Calculated properties

Within rev-vdW-DF2, alpha-CaF2 ((001) in-plane biaxial strain of -2.4%) is found to have an energy relative to the unstrained cell of 8.959 meV/atom and a mean in-plane stress, positive in tension of -4.644 GPa.

Within PBEsol, ordered Ta0.5Nb0.5Co3 [P4/mmm] (+1% uniaxial deformation along [100]) is found to have a density of states within about 0.2 eV of the Fermi level of 0.999 states/eV per atom, an energy relative to the unstrained cell of 1.000 meV/atom and a uniaxial stress, positive in tension of 2.864 GPa.

YRh3C [Pm-3m] (+3% uniaxial deformation along [111]) was studied in r2SCAN+D3(BJ) (remark: without LO-TO splitting), where its highest zone-center phonon equals 337 cm-1.

Within PET-OMAD-S (machine-learned potential), NiCuAl [P3m1] is found to have a volume of 12 Å³/atom.

Within PBEsol, SbBP2 [P-4m2] is found to have a density of 4.574 g/cm³, a mean distance to the nearest neighbour of 2.186 Å, a lattice constant a of 3.096 Å, a lattice constant c of 7.368 Å and a mean distance from the Sb site to its 4 nearest neighbours of 2.977 Å.

Within PBEsol, Na2S3 [Cmc21] is found to have a hole mass (harmonic mean over directions) of 1.396 m_e.

Within TPSS, Li2TaNbO6 [R-3] (+1.6% biaxial strain in the (0001) plane) (remark: doubtful) is found to have a hole mass (harmonic mean over directions) of 1.758 m_e.

Within PET-OMat-S (machine-learned potential), InAlN2 [P3m1] (+3% biaxial strain in the (0001) plane) is found to have a volume of 14 Å³/atom.

Within PBEsol, Ca3ZnO4 [Imm2] (remark: doubtful: it includes the strain energy of another functional's geometry) is found to have a formation energy of -2.5 eV/atom.

Within HSE03, hexagonal Na3Sb is found to have a computed smallest direct gap of 0.907 eV. Experimentally, it has a band gap of 1.1 eV (hexagonal, n-type photocathode).

Within RPBE, ordered Al0.625In0.125Ga0.25P0.25As0.75 [Pm] is found to have a hole mass (harmonic mean over directions) of 0.331 m_e.

Within PBE, ordered Zr0.5Ti0.5O2 [Cmmm] ((100) in-plane biaxial strain of -0.8%) (remark: without LO-TO splitting) is found to have a highest zone-center phonon of 774 cm-1. Experimentally, unstrained Zr0.5Ti0.5O2 (alloy, Pbcn) has a highest zone-centre phonon of 799 cm⁻¹ (Raman spectroscopy).

Within vdW-DF-C09, NbVNi6 [C2/m] (+1% uniaxial deformation along [001]) is found to have a volume of 11 Å³/atom.

Within PBE, Hf2NbTiO8 [P-42m] (-1.6% uniaxial strain along [001]) is found to have a largest spin moment on one atom of 0.695 μB, an energy relative to the unstrained cell of 3.598 meV/atom and a uniaxial stress, positive in tension of -6.158 GPa.

Within PBEsol, YLuAl2O6 [P-3m1] ((0001) in-plane biaxial strain of -2.4%) is found to have a lattice constant a of 3.316 Å, a lattice constant c of 11.66 Å, a density of 6.187 g/cm³, a mean distance to the nearest neighbour of 1.926 Å, a shortest distance from Lu to its first shell of neighbours of 2.178 Å and a longest distance from Lu to its first shell of neighbours of 2.178 Å.

ScCl [R-3m] was studied in PBE+D3(BJ), where its resistivity times mean free path, ρλ (in the basal plane) equals 15.46 10⁻¹⁶ Ω m² and its resistivity times mean free path, ρλ (along c) equals 47.83 10⁻¹⁶ Ω m².